First-principles data

* Al2CoCu (Cmme), +1.5% biaxial strain in the (001) plane: RPBE density of states within about 0.2 eV of the Fermi level 0.128 states/eV per atom
* beta-lithium aluminide, -1.5% biaxial strain in the (001) plane: DFT-PBEsol density of states within about 0.2 eV of the Fermi level 0.179 states/eV per atom, mean Fermi velocity 5.503 10⁵ m/s, energy relative to the unstrained cell 1.647 meV/atom, mean in-plane stress, positive in tension -1.166 GPa
* BaBiReSb (I4/mmm): DFT-r2SCAN (remark: doubtful) density of states within about 0.2 eV of the Fermi level 0.555 states/eV per atom
* SrZn2Ge2 (I4/mmm), at 0.5 GPa: DFT-PBE density of states within about 0.2 eV of the Fermi level 0.239 states/eV per atom
* Ga3N2As (P3m1), -1% biaxial strain in the (0001) plane: MS2 density of states within about 0.2 eV of the Fermi level 0.114 states/eV per atom
* CoMnO6Sr2 (P4/mmm), -3% uniaxial strain along [110]: DFT (LDA) density of states within about 0.2 eV of the Fermi level 0.698 states/eV per atom, spin polarisation near the Fermi level 11.12 %, largest spin moment on one atom 2.169 μB
* C3HfNTi3 (R3m), -1% biaxial strain in the (0001) plane: DFT (LDA) density of states within about 0.2 eV of the Fermi level 0.182 states/eV per atom
* Pd (palladium) (Fm-3m): DFT (LDA) density of states within about 0.2 eV of the Fermi level 2.062 states/eV per atom, mean Fermi velocity 3.033 10⁵ m/s, shear modulus (Hill average) 57.35 GPa, Young's modulus (Hill average) 158.9 GPa, elastic constant C11 273.4 GPa, elastic constant C12 211.2 GPa; vs measured: shear modulus = 43 GPa (polycrystal, coarse-grained, fully dense), Young's modulus = 115 GPa (fcc, 293 K, static), C11 = 227.1 GPa (single crystal, 300 K), C12 = 176 GPa (cubic, single crystal)
* NbSnS2Se2, sheet: DFT-PBE density of states within about 0.2 eV of the Fermi level 0.459 states/eV per atom
* Hf2Te6Ti (P-3m1): DFT-r2SCAN density of states within about 0.2 eV of the Fermi level 0.291 states/eV per atom
* Co2CuNi (I4/mmm): WC density of states within about 0.2 eV of the Fermi level 1.201 states/eV per atom, mean Fermi velocity 2.599 10⁵ m/s, spin polarisation near the Fermi level -72.79 %, largest spin moment on one atom 1.717 μB
* IrO4Rh (Cmmm), +1% biaxial strain in the (100) plane: PW91 density of states within about 0.2 eV of the Fermi level 0.546 states/eV per atom, energy relative to the unstrained cell 3.922 meV/atom, mean in-plane stress, positive in tension 5.817 GPa
* rhombohedral nickel subselenide, -1.5% biaxial strain in the (0001) plane, other dimensions held: DFT-PBE density of states within about 0.2 eV of the Fermi level 0.424 states/eV per atom, energy relative to the unstrained cell 6.621 meV/atom, mean in-plane stress, positive in tension -4.566 GPa
* kesterite copper nickel tin selenide, +1.5% biaxial strain in the (110) plane: DFT-PBEsol density of states within about 0.2 eV of the Fermi level 0.705 states/eV per atom, energy relative to the unstrained cell 2.495 meV/atom, mean in-plane stress, positive in tension 1.277 GPa
* A15 trichromium silicide, -2% biaxial strain in the (110) plane: SCAN density of states within about 0.2 eV of the Fermi level 0.624 states/eV per atom
* Sb2Se3 (diantimony triselenide) (Immm): DFT-PBE density of states within about 0.2 eV of the Fermi level 0.586 states/eV per atom